At the G₀W₀@r2SCAN (with r2SCAN's spin-orbit coupling added) level, rhombohedral Sr10Sb2Te7 [R-3m] shows a computed direct QP gap (G₀W₀+SOC) of 2.33 eV and a computed Eg,dir − Eg (G0W0+SOC) of 0.35 eV.
At the DFT (r2SCAN) level, NaGaSi2O6 [C2/c] shows a bulk modulus of 130 GPa. When it is measured, the bulk modulus is 122 GPa (clinopyroxene, 300 K).